DFT results

Task: estimate the SCAN result for dhcp Al.
Answer: volume 16 Å^3/atom
Experimentally, Al (Fm-3m) has a volume of 16.41 Å³/atom (diffraction).

Task: estimate the DFT (PBEsol) result for V6SnSi (Pm-3).
Answer: volume 14 Å^3/atom

Task: estimate the DFT (PBEsol) result for CsKCd2Cl6 (Fm-3m).
Answer: volume 28 Å^3/atom

Task: estimate the PET-OMat-S (machine-learned potential) result for YCo2B2 (I4/mmm).
Answer: volume 12 Å^3/atom
Measurements on YCo2B2 (I4/mmm) find a volume of 11.84 Å³/atom (diffraction).

Q: What does PET-MAD-S 1.6 (machine-learned potential) give for Au2AgSn (Cmcm)?
A: The volume is 20 Å^3/atom.

Task: estimate the DFT (PBEsol) result for YGaO3 (R3c).
Answer: volume 11 Å^3/atom

Task: estimate the DFT (r2SCAN) result for Cd4SnSiO8 (F-43m).
Answer: volume 13 Å^3/atom

Task: estimate the SevenNet-l3i5 (machine-learned potential) result for Mg2ZnCd3O6 (Cm).
Answer: volume 15 Å^3/atom

Q: What does DFT (PBEsol) give for wolframite-type InTaO4?
A: The volume is 12 Å^3/atom.
In the lab, it shows a volume of 11.98 Å³/atom (diffraction).

Q: What does DFT-LDA give for Sc2Ge2S5 (P-3m1)?
A: The volume is 19 Å^3/atom.

Task: estimate the PET-OMAD-S (machine-learned potential) result for SrCuP (P63/mmc).
Answer: volume 20 Å^3/atom

Q: What does DFT-LDA give for InGa2AlO6 (R3)?
A: The volume is 10 Å^3/atom.

Task: estimate the PET-OMat-S (machine-learned potential) result for La2InGa11 (Cm).
Answer: volume 21 Å^3/atom

Task: estimate the PET-OMAD-S (machine-learned potential) result for YScIn2Al2N6 (C2).
Answer: volume 11 Å^3/atom

Task: estimate the SevenNet-0 (machine-learned potential) result for β-SbO2.
Answer: volume 14 Å^3/atom
In the lab, it shows a volume of 12.66 Å³/atom (diffraction).

Task: estimate the SevenNet-l3i5 (machine-learned potential) result for Zr2CoNi3Si4 (C222).
Answer: volume 14 Å^3/atom

Task: estimate the PET-OMat-S (machine-learned potential) result for GeSi3 (Pmn21).
Answer: volume 21 Å^3/atom

Q: What does PET-OMat-S (machine-learned potential) give for BaPbH6 (R-3m)?
A: The volume is 14 Å^3/atom.

Task: estimate the DFT (PBE) result for HfZrNi2Sn2 (R3m).
Answer: volume 19 Å^3/atom

Q: What does PET-OMat-S+D3(BJ) (machine-learned potential) give for HfZrSnSe6 (P312)?
A: The volume is 25 Å^3/atom.

Q: What does SevenNet-l3i5 (machine-learned potential) give for BaPb3S4O12 (Pm)?
A: The volume is 16 Å^3/atom.

Q: What does PBE+D3 give for Al3InAs4 (P-43m)?
A: The volume is 25 Å^3/atom.

Task: estimate the DFT (PBEsol) result for M'-YTaO4.
Answer: volume 12 Å^3/atom
As measured, it has a volume of 12.25 Å³/atom (diffraction).

Task: estimate the DFT (PBE) result for tetragonal WSi2 (I4/mmm).
Answer: volume 14 Å^3/atom
Experiment gives it a volume of 13.48 Å³/atom (diffraction).